DFT results

compound, space group, method, remark, result, observed
perovskite potassium copper fluoride, I4/mcm, DFT-HSE06, the highest of several in any direction, LO phonon at Γ 546 cm⁻¹, -
spinel cadmium chromite, -, r2SCAN+D4, -, spin moment of Cr 2.43 μB, -
orthorhombic strontium hydroxide (Sr(OH)2), Pnma, "PET-OMATPES (a learned potential that was trained on r2SCAN), at its own relaxed structure and not DFT's", -, formation energy -1.96 eV per atom, "formation enthalpy -968.89 kJ/mol (single crystal, 298.15 K, evaluated value, derived via liquid data, dissociation pressure)"
calcite calcium carbonate, R-3c, LAK, -, volume 12.3 Å³ per atom, volume 12.25 Å³/atom (diffraction)
Nd3Te4, I-43d, HSE06+D3, 4f moments left out, net magnetic moment 0.00 μB per atom, -
orthorhombic Th2Se5, Pbcn, HSE06+D3, -, volume 23.3 Å³ per atom, volume 24.07 Å³/atom (diffraction)
monoclinic CdBiO2Cl, P21/m, HSE06+D3, -, calculated least direct gap 4.31 eV, -
BaB6, Pm-3m, r2SCAN+D4, -, volume 11.0 Å³ per atom, volume 11.11 Å³/atom (diffraction)